At the r2SCAN+rVV10 level, Ca2SnGeF8 [P4mm] (on the lattice of Sr2SnGeF8) shows an electron effective mass of 0.82 m0. According to SevenNet-0 (machine-learned potential), AgF4Sb [R-3m, #166] has a mean atomic volume of 15.7 Å3/atom. At the PBEsol level, NbNi9Zn2 [P4/mmm, #123] shows a mean atomic volume of 11.2 Å3/atom. According to PBEsol, HfO4Zr [Cmmm, #65] ([001] axis strained uniaxially by +0.8%) has an a-axis length of 6.809 Å, a b-axis length of 6.824 Å, a c lattice constant of 3.246 Å, a calculated density of 7.348 g/cm^3, a mean nearest-neighbour distance of 2.082 Å and a min. O–1NN distance of 2.072 Å. At the HSE06 level, C4SSeTe2Tl8 [R3m, #160] (-1% biaxial strain parallel to (11-20)) shows a theoretical minimum vertical band gap of 0.254 eV. According to MACE-MPA-0+D3(BJ) (machine-learned potential), AlGa3O6 [R3, #146] ([1-100] axis strained uniaxially by +1.2%) has a mean atomic volume of 9.5 Å3/atom. At the PET-OMAD-S+D3(BJ) (machine-learned potential) level, Ge2N4Si [Cc, #9] (-2.4% biaxial strain parallel to (001)) shows an E_strained − E_unstrained of 17.68 meV atom⁻¹ and a half-trace of the in-plane stress tensor (compression negative) of -11.39 GPa. At the PBEsol level, As2OSr4 [I4/mmm, #139] ([110] axis strained uniaxially by +3%) shows an average lateral strain of -0.699 %. According to LDA, HSi3 [P-3m1, #164] has a mean atomic volume of 17.2 Å3/atom. At the LDA level, Br4Zr [P2/c, #13] (-1.5% biaxial strain parallel to (001)) shows a mean atomic volume of 28.5 Å3/atom. At the Stillinger-Weber (force field) level, CdS3SeZn3 [Cm, #8] (+1.6% biaxial (001) strain at constant perpendicular cell length) shows an E_strained − E_unstrained of 6.037 meV atom⁻¹ and a half-trace of the in-plane stress tensor (compression negative) of 2.660 GPa. According to PET-OMat-S+D3(BJ) (machine-learned potential), Ag2S4WZr [P3m1, #156] (under 1 GPa pressure) has a mean atomic volume of 18.1 Å3/atom. According to r2SCAN+rVV10, Ge2MgO5Zr [P3m1, #156] (+0.75% biaxial strain parallel to (0001)) has a mean atomic volume of 15.2 Å3/atom. At the LDA level, BAl5N6 [R32] shows a mean atomic volume of 9.3 Å3/atom. In the lab, CuGaSe2 (I-42d) shows a band gap of 1.63 eV (chalcopyrite, 298 K, one of two listed values). According to PBE+D3, chalcopyrite CuGaSe2 [I-42d, #122] has a theoretical E_gap of 0.00 eV. At the PBEsol level, Cd3S5SeZn3 [Cm, #8] shows a formation enthalpy of -0.69 eV atom⁻¹. According to LAK, HgN2Zr [R-3m, #166] has a theoretical E_gap of 0.39 eV. At the PBEsol level, O6Pb2RuTi [Pmm2, #25] (in the Ba2TiRuO6 lattice) (remark: doubtful) shows a net magnetization of 0.07 μB/atom. At the PBE level, a nanosheet of AuBr (biaxially strained in plane by +2%) shows a theoretical E_gap of 2.18 eV. As measured, BaZr0.5Sn0.5O3 (alloy, Pm-3m) has a band gap of 4.2 eV (UV-vis diffuse reflectance at room temperature). At the HSE06@PBE level, Ba2O6SnZr [Fm-3m, #225] shows a theoretical minimum vertical band gap of 6.074 eV. At the PBEsol level, Al3N6Sc2Y [Cm, #8] shows a mean atomic volume of 10.4 Å3/atom. At the PET-OMat-S (machine-learned potential) level, CaHg2As2 [I4/mmm] (remark: without LO-TO splitting) shows a top zone-centre optical mode of 269 cm⁻¹. At the PBE level, CsLiSO4 [P63] (remark: without LO-TO splitting) shows a top zone-centre optical mode of 1109 cm⁻¹. At the revTPSS level, CaHfO6SrTi [F-43m, #216] (in the SrCaHfZrO6 lattice) shows a theoretical minimum vertical band gap of 2.405 eV.